When GaAl2NP2 (space group P3m1, No. 156) is calculated with optB88-vdW, the calculated band gap is 0.22 eV.

When B2 WMo (space group Pm-3m) is calculated with GGA-PBEsol, the density of states within about 0.2 eV of the Fermi level is 0.519 states/eV per atom, the mean Fermi velocity is 6.421 10⁵ m/s, the shear modulus (Hill average) is 144.3 GPa, the Young's modulus (Hill average) is 373.8 GPa, the elastic constant C11 is 529.4 GPa and the elastic constant C12 is 192.7 GPa.

We ran GGA-PBEsol on Ti2NbCN2 (space group P3m1, No. 156) (using the Hf2NbCN2 cell parameters) and found that its mean distance to the nearest neighbour is 2.219 Å and its mean distance from the Ti site to its 6 nearest neighbours is 2.231 Å.

When epsilon-hafnium dihydride (space group I4/mmm, No. 139) (+1.6% isotropic strain within the (001) plane) is calculated with RPBE, the volume is 9.0 Å³ per atom. Experiment gives unstrained HfH2 (I4/mmm) a volume of 8.79 Å³/atom (diffraction).